## SrCu2O2 in I41/amd, F substituting for O, 12.5% F
HSE06 results
remark: doubtful
calculated largest Eg near the Fermi energy: 0.861 eV
expt.: undoped SrCu2O2 (I41/amd): band gap 3.34 eV (polycrystal, spectroscopic ellipsometry)

## AlSb in F4̄3m
PBE+D4 results
B0: 55 GPa
expt.: bulk modulus 58 GPa (zincblende)

## Si₃Ge in P4̄m2
PBE results
calculated band-gap energy: 0.38 eV

## Pb₃ZrHfTiO₉ in Pm
PBEsol results
calculated density: 8.795 g/cm³
average nearest-neighbor distance ⟨dNN⟩: 2.062 angstrom
length of lattice vector a: 5.857 angstrom
lattice parameter b: 4.041 angstrom
unit-cell edge length c: 9.096 angstrom
∠(a, c) of the conventional cell: 108.2 °

## SrAg₄Sb₂ in R3̄m, (101̄0)-oriented surface, 5.4 Å film
PBEsol results
E_surf: 0.80 J/m²

## Mo₆InAs in Pm3̄, neutral In vacancy, 32-atom cell
PBE results
mean outward relaxation of the nearest neighbours around the defect: -0.119 angstrom
max. displacement of host atoms: 0.119 angstrom

## Li₄SeSO₈ in P1̄
PBE results
remark: doubtful: it includes the strain energy of another functional's geometry
mixing energy relative to Li₂SO₄ and Li₂SeO₄ in the P21/c structure: 3.075 meV atom⁻¹

## MgCd4Se3Te2 in R3m
PBE results
electron effective mass m*: 0.08 m_0

## Ge₃SiO₈ in P2/m
MACE-MPA-0 (machine-learned potential) results
average volume per atom: 9.3 A^3/atom

## monoclinic NaOH, (010)-oriented surface, 8.4 Å film
r2SCAN results
calculated direct band gap: 3.340 eV

## PbSb2O6-type CaSb₂O₆ in P3̄1m, (112̄0)-oriented surface, 5.3 Å film
r2SCAN results
remark: doubtful: it includes the strain energy of another functional's geometry
E_surf: 1.46 J/m²

## Ca₆MnN₅ in P6₃/mcm
PBE results
largest single-site spin moment (m_max): 1.806 μ_B

## InTe in P-6m2, sheet, 3 layers
optB86b-vdW results
E_vac − E_CBM: 4.29 eV

## CaSi₂, slab cut parallel to the (112̄0) plane, about 8 Å thick, with Sr for the outermost Ca
r2SCAN results
density of states N(E) averaged over approximately EF ± 0.2 eV: 0.322 states/eV per atom

## Sn₂GeC in P4̄m2
PET-OMAD-S (machine-learned potential) results
max. Γ phonon freq. (computed cell): 488.2 1/cm
mixing energy relative to SnGe and SnC in the F4̄3m structure: 192.3 meV atom⁻¹

## FeNiB₂ in Pmn2₁
MACE-MPA-0 (machine-learned potential) results
average volume per atom: 7.9 A^3/atom